DFT results

Calculations on Co2O10Sr7 in Immm with r²SCAN yield a volume per atom of 15.2 Å³ per atom.
Calculations on tolovkite (IrSSb) with r²SCAN yield a volume per atom of 18.7 Å³ per atom. When IrSSb (Pca21) is measured, the volume is 18.23 Å³/atom (diffraction).
Calculations on MgRh2H5 in I4mm with r²SCAN yield a volume per atom of 8.3 Å³ per atom.
With r2SCAN+rVV10, we obtain for RbTlPbO2 in C2/m a volume per atom of 21.7 Å³ per atom.
Calculations on MnCoRuSi in F-43m with r²SCAN yield a volume per atom of 11.9 Å³ per atom.
With r²SCAN, we obtain for O13Sb6 in Imm2 a volume per atom of 14.4 Å³ per atom.
With r²SCAN, we obtain for LuAl(HF2)3F3 in R3 a volume per atom of 11.8 Å³ per atom.
Calculations on Au6Co8Pb13Th13 in R3 with r²SCAN yield a volume per atom of 25.4 Å³ per atom.